DFT results

At the PBE+D3 level, orthorhombic CaTa₂O₆ shows an atomic volume of 12.5 Å3/atom. In experiments on CaTa2O6 (Pnma), the volume is 12.41 Å³/atom (diffraction).